Calculated properties

When Ti2WSi6 (C222) is calculated with DFT-r2SCAN, the electronic DOS in a window of about ±0.4 eV centered on the Fermi energy is 0.280 states/eV per atom. We ran PBE+D4 on B8 magnesium telluride and found that its volume is 25.6 A^3/atom. Experimentally, MgTe (P63mc) has a volume of 33.00 Å³/atom (diffraction). When a neutral missing titanium atom (next to 8 Al, 2 Ta and 2 Ti) in TiTaAl2 (C2/m) (36 atoms/cell) is calculated with r2SCAN+SOC, the electronic DOS in a window of about ±0.4 eV centered on the Fermi energy is 0.589 states/eV per atom. We ran SevenNet-0 (machine-learned potential) on the (11-20) surface of CaFI (P63/mmc) (8.3 Å film) and found that its E_surf is 0.15 J/m^2. We ran HSE06@PBE on a (110)-oriented surface of gallium monoarsenide (thickness t = 12.2 Å) and found that its calculated minimum direct energy gap is 1.447 eV. Measurements on bulk GaAs (F-43m) find a band gap of 1.4 eV (300 K). When a neutral missing selenium atom (site 1 of 3) in TiSn2S3Se3 (P3m1) (relative to the pure elements, supercell of 36 atoms) is calculated with PET-MAD-S 1.6+D3(BJ) (machine-learned potential) (remark: doubtful: the cells may differ in a second way, such as a distortion that only some of them made, so their differences needn't come from the stated change), the energy of formation is 1.66 eV. We ran DFT-PBE on Al3Ag (Pm-3m) and found that its incompressibility is 82 GPa. When a (110) film of PtCdPb (ca. 9 Å thick, outermost cadmium exchanged for silver) is calculated with DFT-PBEsol, the calculated VBM–CBM gap is 0.00 eV. When lead incorporated on the indium sublattice (next to 4 As) in In3PAs2 (I-4m2) (16.7% Pb-doped, under -1.5% (001) epitaxial strain) is calculated with DFT-PBEsol, the a is 4.198 angstrom, the c-axis lattice parameter is 18.80 angstrom, the ⟨dNN⟩ (dopant site, 4-fold coordination) is 2.751 angstrom and the relative change in mean atomic volume is 3.021 %. We ran DFT-PBEsol on HfMoN2 (P-6m2) (remark: without LO-TO splitting) and found that its highest-frequency Γ mode without LO–TO splitting is 552 cm^-1. We ran HSE03 on a (10-10)-oriented surface of ScGaN2 (R-3m) (thickness t = 5.4 Å) (remark: doubtful: the cells may differ in a second way, such as a distortion that only some of them made, so their differences needn't come from the stated change) and found that its calculated VBM–CBM gap is 1.50 eV. When In2Ga4Al6As3P9 (P1) is calculated with HSEsol, the calculated VBM–CBM gap is 1.99 eV. When Cu2Mn2AsSb (P4mm) is calculated with DFT-PBEsol, the electronic DOS in a window of about ±0.4 eV centered on the Fermi energy is 0.453 states/eV per atom, the electron spin polarization in an energy window around EF is 0.32 % and the largest atomic spin magnetic moment is 3.298 μB. We ran r2SCAN+rVV10 on a neutral zirconium self-interstitial in ZrSSe (P63mc) (24 atoms/cell) (remark: doubtful) and found that its electronic DOS in a window of about ±0.4 eV centered on the Fermi energy is 0.471 states/eV per atom. We ran DFT-PBEsol on BaCa2Sb2 (P-3m1) (remark: doubtful: it includes the strain energy of another functional's geometry) and found that its formation energy from the elements is -1.12 eV atom⁻¹. When As substituting for Ge (site 1 of 4) in W3Mo2Ge4Si6 (I4mm) (12.5% As) is calculated with DFT-PBE, the electronic DOS in a window of about ±0.4 eV centered on the Fermi energy is 0.225 states/eV per atom. When a (100)-oriented surface of TiTaSi4 (Pmma) (thickness t = 3.6 Å) is calculated with PW91, the calculated VBM–CBM gap is 0.00 eV. We ran DFT (LDA) on Ge substituting for Bi in Na3BiO4 (P2/c) (1 in 4) and found that its net spin magnetisation per cell is 1 μB and its largest atomic spin magnetic moment is 0.494 μB. We ran revPBE+D3(BJ) on a sheet of PbSn3O4 (Pmm2) (2 layers) and found that its energy of cleavage is 0.78 J/m^2. We ran HSE06@PBE on In4AlAsP4 (Cm) and found that its calculated largest energy gap near the Fermi level is 1.180 eV and its calculated energy gap between occupied and unoccupied states is 1.180 eV. We ran PET-OMat-S (machine-learned potential) on a (110)-oriented surface of Ni3Cd2Sn2 (C2/m) (thickness t = 3.9 Å) and found that its E_surf is 0.99 J/m^2. We ran MACE-MPA-0 (machine-learned potential) on PtPdSi2 (Pmc21) and found that its G_Hill is 62.73 GPa and its polycrystalline Young's modulus (Hill) is 167.2 GPa. When cadmium incorporated on the indium sublattice (next to 3 As and 1 P) in In3P2As (P3m1) (1 in every 12 substituted) is calculated with DFT-PBEsol (remark: doubtful), the net spin magnetisation per cell is 0.210 μB and the largest atomic spin magnetic moment is 0.047 μB. When Ti2NbN3 (I4/mmm) is calculated with DFT-PBEsol, the a is 3.024 angstrom, the c-axis lattice parameter is 12.78 angstrom, the volumetric mass density is 6.556 g/cm3, the average nearest-neighbor distance is 2.093 angstrom and the shortest interatomic contact is 2.071 angstrom. We ran EAM (force field) on a (100)-oriented surface of TiFe3Co2 (Cmmm) (thickness t = 4.0 Å) and found that its E_surf is 1.78 J/m^2. When chlorine incorporated on the selenium sublattice in a sheet of TiSSe (1 in every 12 substituted) is calculated with optB88-vdW (remark: doubtful), the workfunction is 5.48 eV. When a (100)-oriented surface of Cd5Se4Te (I-4m2) (thickness t = 8.9 Å) is calculated with TPSS, the E_vac − E_VBM is 5.53 eV. When the (11-20) surface of In5NP2As2 (R3m) (4.2 Å film) is calculated with PET-OMat-S (machine-learned potential), the E_surf is 0.32 J/m^2. We ran rigid-ion Morse (force field) on SnGe2SiO8 (C2) and found that its volume is 20.1 A^3/atom. When the (100) surface of YRu2Si2 (I4/mmm) (6.2 Å film) is calculated with DFT-PBE, the workfunction is 4.42 eV. We ran DFT-r2SCAN on a (010)-oriented surface of NiCuAl2 (Cm) (thickness t = 8.7 Å) and found that its electronic DOS in a window of about ±0.2 eV centered on the Fermi energy is 0.386 states/eV per atom. We ran DFT-PBEsol on neutral boron at an interstitial site in Mo2CuAl5 (P4/mmm) (32 atoms/cell) and found that its maximum atomic displacement in the host lattice is 0.148 angstrom.